Formula & Space group & Case & Theory & Cell volume per atom [Å3/atom] & lab value \\
\hline
CsNiZn3F9 & P-6c2 & - & PBE+U & 19.1 & - \\
PdPtTe2Se2 & P2/m & - & PBEsol & 21.9 & - \\
Br3Cs3F3Lu & R3m & at 1 GPa & PBEsol & 29.8 & - \\
Ge2Lu2O5 & P-3m1 & at 4.5 GPa & r2SCAN & 13.4 & - \\
GeSb2Te4 & R-3m & - & LDA & 29.0 & - \\
hafnium zirconium oxide (HfZrO4) & P-4m2 & +1.6% uniaxial strain along [001] & PBEsol & 11.1 & - \\
rubidium palladium selenide (Rb2Pd3Se4) & Fddd & +1.5% biaxial strain in the (001) plane & MACE-MPA-0+D3(BJ) (machine-learned potential) & 26.4 & - \\
simple cubic Bi & - & - & PBE & 35.2 & Bi (R-3m): volume = 35.07 Å³/atom (78 K, diffraction) \\
strontium magnesium iron fluoride (SrMgFeF6) & P-31c & - & PBE+U & 14.7 & - \\
3C-CSi & - & -1.2% uniaxial strain along [001] & Tersoff (force field) & 9.7 & unstrained CSi (F-43m): volume = 10.35 Å³/atom (diffraction) \\
alpha-cristobalite O2Si & - & - & non-SCC DFTB (tight binding) & 13.5 & volume = 14.27 Å³/atom (296 K, diffraction) \\
CdAg2Sn intermetallic & Fm-3m & - & PBE & 21.2 & - \\